Calculated properties

Li3Ca4IrN4 (Pmmm, #47); DFT (r2SCAN); V/N 15.7 Å3/atom
Lu3N2 (R-3m, #166); DFT (r2SCAN); V/N 16.5 Å3/atom
cubic CsLiMoO4; DFT (r2SCAN); V/N 21.3 Å3/atom
ThTiBr4Cl4 (I-4, #82); r2SCAN+rVV10; V/N 31.1 Å3/atom
tetragonal SmVO4 (I41/amd, #141); DFT (r2SCAN); V/N 14.0 Å3/atom; vs measured: volume 13.89 Å³/atom (diffraction)
TaNiPt2 (I4/mmm); r2SCAN+rVV10; V/N 14.3 Å3/atom
InNbTe2 (P63/mmc); DFT (r2SCAN); V/N 27.3 Å3/atom
NaAu(SH)2 (P-1); r2SCAN+rVV10; V/N 18.6 Å3/atom